Computed values

Hf1 Ni1 O3 [R3c] by SevenNet-l3i5 (machine-learned potential) (remark: without LO-TO splitting) => maximum zone-center phonon frequency (no LO-TO splitting) 703 cm^-1
rhombohedral BaTiO3 [R3m] by DFT (PBEsol) (remark: without LO-TO splitting) => maximum zone-center phonon frequency (no LO-TO splitting) 518 cm^-1 [measured: highest zone-centre phonon 522 cm⁻¹ (single crystal, Raman scattering)]
Pd2 Se1 Te1 [P-6m2], under biaxial strain of -2% in the (0001) plane by PET-MAD-S 1.6 (machine-learned potential) (remark: without LO-TO splitting) => maximum zone-center phonon frequency (no LO-TO splitting) 144 cm^-1
AgCuAl4 [Cmmm] by PET-OMat-S (machine-learned potential) (remark: without LO-TO splitting) => maximum zone-center phonon frequency (no LO-TO splitting) 333 cm^-1
NaCl-type InSe by DFT-LDA (remark: without LO-TO splitting) => maximum zone-center phonon frequency (no LO-TO splitting) 105 cm^-1 [measured: InSe (gamma (layered), R3m): highest zone-centre phonon 227 cm⁻¹ (Raman)]
Fe1 Mg1 O2 [P4/mmm] by PET-OMat-S (machine-learned potential) (remark: without LO-TO splitting) => maximum zone-center phonon frequency (no LO-TO splitting) 662 cm^-1
Al4 As1 P2 Sb1 [Pmm2], -1.5% strain applied along the [001] axis by GFN1-xTB (tight binding) (remark: without LO-TO splitting) => maximum zone-center phonon frequency (no LO-TO splitting) 412 cm^-1
Ge1 Sn1 [P63mc], +1.6% strain applied along the [11-20] axis by r2SCAN meta-GGA (remark: without LO-TO splitting) => maximum zone-center phonon frequency (no LO-TO splitting) 234 cm^-1